First-principles data

At the PBEsol level, PdCd3 [Pm-3m] shows an a of 4.161 Å, a calculated density of 10.23 g/cm3, a mean nearest-neighbor separation of 2.942 Å, a minimum distance from Pd to its nearest neighbors of 2.942 Å and a maximum distance from Pd to its first-shell neighbors of 2.942 Å.
At the PBEsol level, PbSbAsO6 [P-31c] (-2.4% (0001) biaxial strain) shows an a of 5.016 Å, a cell parameter along the c axis of 11.09 Å, a calculated density of 6.874 g/cm3, a mean nearest-neighbor separation of 1.940 Å, a minimum distance from Sb to its nearest neighbors of 1.983 Å and a maximum distance from Sb to its first-shell neighbors of 1.983 Å.
According to PBEsol, ordered Mg0.75Zn0.25O [Cmmm] (-1.2% (001) biaxial strain) has an a of 5.899 Å, a b-axis length of 8.349 Å, a cell parameter along the c axis of 3.012 Å, a calculated density of 4.528 g/cm3, a mean nearest-neighbor separation of 2.081 Å and a minimum distance from Mg to its nearest neighbors of 2.065 Å.
According to PBEsol, V3Se4 [C2/m] (ferromagnetic) has an a of 13.06 Å, a b-axis length of 3.337 Å, a cell parameter along the c axis of 6.089 Å, a calculated density of 6.505 g/cm3, a mean nearest-neighbor separation of 2.458 Å and a conventional unit-cell parameter β of 115.6 degrees. In the lab, V3Se4 (C2/m) shows a = 13.247, b = 3.463, c = 6.204 Å (single crystal, single-crystal structure refinement, on the paper's own axes).
At the PBE+D3(BJ) level, ReMoS4 [P-3m1] (under 4 GPa) shows an a of 3.099 Å, a cell parameter along the c axis of 23.14 Å, a calculated density of 7.081 g/cm3, a mean nearest-neighbor separation of 2.385 Å, a minimum distance from S to its nearest neighbors of 2.377 Å and a maximum distance from S to its first-shell neighbors of 2.406 Å.
According to LDA, CuBaSeF [P4/nmm] has an a of 4.120 Å, a cell parameter along the c axis of 8.930 Å, a calculated density of 6.549 g/cm3 and a mean nearest-neighbor separation of 2.522 Å. When it is measured, a = 4.239, c = 9.122 Å.
According to PBE+D3(BJ), MoSSe [P63mc] (+2.25% (0001) biaxial strain) has an a of 3.284 Å, a cell parameter along the c axis of 12.27 Å, a calculated density of 5.999 g/cm3, a mean nearest-neighbor separation of 2.460 Å, a minimum distance from Mo to its nearest neighbors of 2.421 Å and a maximum distance from Mo to its first-shell neighbors of 2.539 Å.
According to PBE, rhombohedral Sb [R-3m] (-1% biaxial strain in the (0001) plane) has an a of 4.333 Å, a cell parameter along the c axis of 11.67 Å, a calculated density of 6.392 g/cm3, a mean nearest-neighbor separation of 2.938 Å, a minimum distance from Sb to its nearest neighbors of 2.938 Å and a maximum distance from Sb to its first-shell neighbors of 2.938 Å. Experiment gives unstrained Sb (R-3m) a density of 6.69 g/cm³ (300 K). Experiment gives unstrained Sb (trigonal, R-3m) a = 4.307, c = 11.273 Å.
At the PBEsol level, Li2InSn [Fm-3m] shows an a of 6.729 Å, a calculated density of 5.394 g/cm3, a mean nearest-neighbor separation of 2.914 Å, a minimum distance from Li to its nearest neighbors of 2.914 Å and a maximum distance from Li to its first-shell neighbors of 2.914 Å.
At the PBEsol level, HfN [P63/mmc] (+0.5% (0001) biaxial strain) shows an a of 3.146 Å, a cell parameter along the c axis of 5.388 Å, a calculated density of 13.84 g/cm3, a mean nearest-neighbor separation of 2.261 Å, a minimum distance from Hf to its nearest neighbors of 2.261 Å and a maximum distance from Hf to its first-shell neighbors of 2.261 Å. In experiments on unstrained HfN (Fm-3m), the density is 13840 kg/m³, or 13.84 g/cm³.
According to PBE, Tl-2201 (CuBa2Tl2O6) [I4/mmm] (+1.5% uniaxial deformation along [110]) has an a of 3.928 Å, a cell parameter along the c axis of 23.70 Å, a calculated density of 7.656 g/cm3, a mean nearest-neighbor separation of 2.142 Å, a minimum distance from Cu to its nearest neighbors of 1.964 Å and a maximum distance from Cu to its first-shell neighbors of 1.964 Å. Measurements on unstrained CuBa2Tl2O6 (I4/mmm) find a = 3.866, c = 23.225 Å and a density of 8.06 g/cm³.
According to PBE+U, MnIn3V2O9 [Ama2] has an a of 12.48 Å, a b-axis length of 5.926 Å and a cell parameter along the c axis of 10.22 Å.
According to PBEsol, NbP [Pnma] has an a of 5.962 Å, a b-axis length of 3.296 Å, a cell parameter along the c axis of 6.449 Å, a calculated density of 6.493 g/cm3, a mean nearest-neighbor separation of 2.481 Å and a minimum distance from Nb to its nearest neighbors of 2.481 Å. Measurements on NbP (tetragonal, I41md) find a density of 6.5 g/cm³ (298 K).
At the PBEsol level, Na4RuIrO6 [C2] (at 4 GPa) shows an a of 5.372 Å, a b-axis length of 9.297 Å, a cell parameter along the c axis of 5.499 Å, a calculated density of 6.166 g/cm3, a mean nearest-neighbor separation of 2.088 Å and a minimum distance from Ir to its nearest neighbors of 2.034 Å.
According to PBEsol, Ta4HfC5 [C2/m] (-2.4% uniaxial deformation along [010]) has an a of 10.57 Å, a b-axis length of 3.085 Å, a cell parameter along the c axis of 7.801 Å, a calculated density of 14.48 g/cm3, a mean nearest-neighbor separation of 2.212 Å and a minimum distance from Hf to its nearest neighbors of 2.250 Å.
At the r2SCAN level, PbPd2Lu2 [P4/mbm] shows an a of 7.716 Å, a cell parameter along the c axis of 3.595 Å, a calculated density of 11.95 g/cm3 and a mean nearest-neighbor separation of 2.855 Å. As measured, PbPd2Lu2 (P4/mbm) has a = 7.693, c = 3.56 Å (diffraction).
According to PBE, NbTaO5 [Pmn21] (+0.8% (001) biaxial strain) has an a of 3.891 Å, a b-axis length of 3.982 Å, a cell parameter along the c axis of 12.97 Å, a calculated density of 5.846 g/cm3, a mean nearest-neighbor separation of 1.884 Å and a minimum distance from Ta to its nearest neighbors of 1.846 Å.
At the PBE level, cubic double perovskite Sr2CdWO6 [Fm-3m] (at 2 GPa) shows an a of 8.284 Å, a calculated density of 6.630 g/cm3, a mean nearest-neighbor separation of 2.154 Å and a mean bond length between the Cd site and its 6 nearest neighbours of 2.220 Å.
At the r2SCAN level, Mo2W2Ta [C2/m] (-0.8% (001) biaxial strain) shows an a of 13.05 Å, a b-axis length of 4.457 Å, a cell parameter along the c axis of 2.793 Å, a calculated density of 15.30 g/cm3, a mean nearest-neighbor separation of 2.716 Å and a minimum distance from Mo to its nearest neighbors of 2.707 Å.
According to rVV10, Al4B4N7P [Pm] has an a of 6.902 Å, a b-axis length of 2.871 Å, a cell parameter along the c axis of 9.639 Å, a calculated density of 2.535 g/cm3, a mean nearest-neighbor separation of 1.600 Å and a conventional unit-cell parameter β of 106.1 degrees.
According to PBE, InGaP2 [P3m1] (-0.8% biaxial strain in the (0001) plane) has an a of 4.009 Å, a cell parameter along the c axis of 6.700 Å, a calculated density of 4.389 g/cm3, a mean nearest-neighbor separation of 2.430 Å, a minimum distance from P to its nearest neighbors of 2.385 Å and a maximum distance from P to its first-shell neighbors of 2.577 Å.
At the PBEsol level, LiCo2S2O2 [Cm] (+2.4% biaxial strain in the (001) plane) shows an a of 10.54 Å, a b-axis length of 6.206 Å, a cell parameter along the c axis of 6.286 Å, a calculated density of 4.395 g/cm3, a mean nearest-neighbor separation of 1.980 Å and a minimum distance from S to its nearest neighbors of 2.181 Å.
According to PBE+U, K3NiF6 [P-1] has an a of 6.056 Å, a b-axis length of 6.177 Å and a cell parameter along the c axis of 6.190 Å.
According to r2SCAN, Ga2Al2AsSb3 [R3m] (-1.5% uniaxial strain along [0001]) has an a of 4.279 Å, a cell parameter along the c axis of 41.24 Å, a calculated density of 4.828 g/cm3, a mean nearest-neighbor separation of 2.576 Å, a minimum distance from Al to its nearest neighbors of 2.562 Å and a maximum distance from Al to its first-shell neighbors of 2.652 Å.
According to PBE, ZnSnPAs [R3m] has an a of 4.138 Å, a cell parameter along the c axis of 20.06 Å, a calculated density of 4.855 g/cm3 and a mean nearest-neighbor separation of 2.490 Å.
At the PBEsol level, Co2BaCN [Fmmm] (-3% (001) biaxial strain) shows an a of 8.288 Å, a b-axis length of 8.337 Å, a cell parameter along the c axis of 9.225 Å, a calculated density of 5.861 g/cm3, a mean nearest-neighbor separation of 1.994 Å and a minimum distance from Ba to its nearest neighbors of 3.185 Å.
According to r2SCAN, Sr2HfZrO6 [Fm-3m] (at 3 GPa) has an a of 8.211 Å, a calculated density of 6.491 g/cm3 and a mean nearest-neighbor separation of 2.216 Å.
According to r2SCAN, CuZrSiAs [P4/nmm] (-2% (001) biaxial strain) has an a of 3.578 Å, a cell parameter along the c axis of 9.901 Å, a calculated density of 6.755 g/cm3, a mean nearest-neighbor separation of 2.565 Å, a minimum distance from Cu to its nearest neighbors of 2.497 Å and a maximum distance from Cu to its first-shell neighbors of 2.530 Å. In the lab, unstrained CuZrSiAs (P4/nmm) shows a = 3.674, c = 9.571 Å.
At the PBEsol level, Ni2Fe5 [C2/m] shows an a of 8.235 Å, a b-axis length of 2.432 Å, a cell parameter along the c axis of 7.692 Å, a calculated density of 8.624 g/cm3, a mean nearest-neighbor separation of 2.426 Å and a conventional unit-cell parameter β of 97.60 degrees.
At the LDA level, gamma-Nb4N3 [I4/mmm] (-0.8% (001) biaxial strain) shows an a of 4.286 Å, a cell parameter along the c axis of 8.540 Å, a calculated density of 8.756 g/cm3, a mean nearest-neighbor separation of 2.138 Å, a minimum distance from N to its nearest neighbors of 2.135 Å and a maximum distance from N to its first-shell neighbors of 2.149 Å. When unstrained Nb4N3 (tetragonal ordered, I4/mmm) is measured, a = 4.382, c = 8.632 Å. When unstrained NbN0.75 (alloy, γ, I4/mmm) is measured, the density is 8.32 g/cm³ (pycnometric).
According to PBEsol, bcc W has an a of 3.156 Å, a calculated density of 19.41 g/cm3, a mean nearest-neighbor separation of 2.734 Å, a minimum distance from W to its nearest neighbors of 2.734 Å and a maximum distance from W to its first-shell neighbors of 2.734 Å. Experimentally, W (Im-3m) has a = 3.16 Å (powder, Debye-Scherrer X-ray diffraction) and a density of 19.3 g/cm³ (cubic).
According to PBE, Ga2CaAs2 [R-3m] (+1% uniaxial deformation along [11-20]) has an a of 4.042 Å, a cell parameter along the c axis of 25.15 Å, a calculated density of 4.584 g/cm3, a mean nearest-neighbor separation of 2.613 Å, a minimum distance from As to its nearest neighbors of 2.550 Å and a maximum distance from As to its first-shell neighbors of 2.563 Å. Measurements on unstrained Ga2CaAs2 (trigonal) find a density of 4.793 g/cm³ (200 K, calculated from X-ray cell).